Crystal; Space group; Functional; Atomic volume [Å³ per atom]; experiment
Fe2OF4; I4/mmm; r2SCAN+U; 18.2; -
InMnF3; Pm-3m; r2SCAN+U; 15.2; -
Cr2SbAsO6; R3; r2SCAN+rVV10; 13.6; -
RaMn2O4; Cmmm; r2SCAN; 13.8; -
BeCs4P2; C2/m; r2SCAN+rVV10; 35.8; -
Cs3RbPb4; Pmn21; r2SCAN; 50.2; -
Re3MnLiO12; P1; r2SCAN+U; 21.3; -
BiBa2F; P4/nmm; r2SCAN+rVV10; 33.0; -
Cu2Ba3Rb2Sb2S10; C2/m; r2SCAN+rVV10; 25.5; -
DyB3O6; R-3; r2SCAN+rVV10; 11.1; -
LuZn5; P6/mmm; r2SCAN; 16.1; -
defect chalcopyrite In2ZnSe4; -; HSEsol; 26.5; volume = 26.60 Å³/atom (diffraction)
SnRh3; Pm-3m; PBE; 15.5; -
Cs2As3; Fmmm; HSEsol; 38.8; -
BiBaTeS2; P21; r2SCAN+rVV10; 30.0; -
FeSnSe2; P21/c; PBE; 27.8; -
NiLa2O4; Cmce; r2SCAN+U; 13.7; volume = 13.47 Å³/atom (diffraction)
NaZnPO4; P21/c; r2SCAN; 11.9; volume = 12.75 Å³/atom (diffraction)
AlCaLiF6; P312; r2SCANh; 11.5; AlCaLiF6 (P-31c): volume = 11.57 Å³/atom (diffraction)
VCoF8; C2/c; r2SCAN+U; 14.8; -
NbSeI; R3m; r2SCAN+rVV10; 26.5; NbSeI (F-43m): volume = 26.11 Å³/atom (diffraction)
Gd3Li2Rb4H11; I4mm; PBE; 20.3; -
NbTl3Te4; I-43m; HSE06; 37.0; -
Cs2BiGaI6; Fm-3m; r2SCAN; 46.8; -